Simulation summary

SevenNet-l3i5 (machine-learned potential) run on Ge8Se5S3 [Cm] (remark: doubtful: it includes the strain energy of another functional's geometry) finished: E_form = -0.18 eV/atom
hybrid DFT (HSE06) run on Mg4ZnNi3O8 [P-6m2] finished: E_form = -2.04 eV/atom
LAK run on Cs2CaI2Cl2 [I4/mmm] (remark: doubtful: it includes the strain energy of another functional's geometry) finished: E_form = -2.17 eV/atom
PET-MAD-S 1.6 (machine-learned potential) run on Sr3Pd2As3 [Cmcm] finished: E_form = -1.11 eV/atom
r2SCAN+rVV10 run on Rh5NiIn6 [P2/m] finished: E_form = -0.46 eV/atom
DFT (LDA) run on Cu2SiTe4 [I-42m] (remark: doubtful: it includes the strain energy of another functional's geometry) finished: E_form = 0.01 eV/atom
DFT-PBEsol run on NaLi2WO3F3 [R3] finished: E_form = -2.58 eV/atom
DFT-PBEsol run on FrCrSe2 [R3m] finished: E_form = -0.69 eV/atom
DFT (r2SCAN) run on PdCoNiAuIn6 [Pm] finished: E_form = -0.21 eV/atom
rev-vdW-DF2 run on TaWS2Te2 [P-6m2] (remark: doubtful: it includes the strain energy of another functional's geometry) finished: E_form = -0.59 eV/atom
r2SCAN+D3(BJ)-ATM run on AuCu [I41/amd] finished: E_form = -0.02 eV/atom [observed: AuCu (P4/mmm): formation enthalpy = -18 kJ/mol (at 320 K, by liquid tin solution calorimetry)]
MS0 run on Al2S2Te [I41md] finished: E_form = -1.01 eV/atom
rVV10 run on NbWS3Se [P21/m], atomically thin sheet, 1-layer finished: E_form = -0.84 eV/atom
r2SCAN+rVV10 run on V2PdAgS4 [P-3m1] (remark: doubtful: it includes the strain energy of another functional's geometry) finished: E_form = -0.89 eV/atom
optB86b-vdW run on α-LiBi (remark: doubtful: it includes the strain energy of another functional's geometry) finished: E_form = -0.39 eV/atom
optPBE-vdW run on Mg4Zn4SeTe7 [Pmm2] finished: E_form = -0.72 eV/atom